We ran PBEsol+SOC on XA-type Fe2CoSi and found that its net moment is 1.22 μB per atom. As measured, it has a saturation moment per atom of 1.248 μB (inverse Heusler Xa (Hg2CuTi type)). We ran HSE on Cu3Au-type Ni3In (applied [001]–[110] shear of +3%) and found that its net moment is 0.35 μB per atom. When the Ce-Li-Zn compound CeLi2Zn3 (space group P6/mmm) is calculated with PBEsol+SOC, the net moment is 0.14 μB per atom. When the vanadium iridium nickel silicide V2IrNi2Si4 (space group P3m1) (uniaxially strained by +2% along [0001], zero transverse strain) is calculated with r²SCAN, the net moment is 0.21 μB per atom. We ran GGA-PBEsol on the lead manganese zinc fluoride PbMnZnF6 (space group P312) and found that its net moment is 0.56 μB per atom. We ran WC on the Ce-Pt compound CePt (space group Pm-3m) and found that its net moment is 0.01 μB per atom. We ran TASK on H4Pb2CuO4Br2 (space group P4mm) and found that its net moment is 0.08 μB per atom. When the vanadium tin platinum telluride VSn2PtTe8 (space group P-3m1) is calculated with HSE, the net moment is 0.16 μB per atom. When the Mn-Rh-Ag-Sn compound MnRhAgSn (space group F-43m) is calculated with BLYP, the net moment is 1.01 μB per atom. We ran HSE on the lead iron niobium oxide Pb3FeNb2O9 (space group P-3m1) and found that its net moment is 0.27 μB per atom. We ran TASK on FeSbO4 (space group I41/a) (P = 6 GPa) and found that its net moment is 0.83 μB per atom. When the barium cobalt arsenide BaCo6As2 (space group P4/mmm) (+2.4% (001) biaxial strain, out-of-plane dimension fixed) is calculated with GGA-PBEsol, the net moment is 0.86 μB per atom.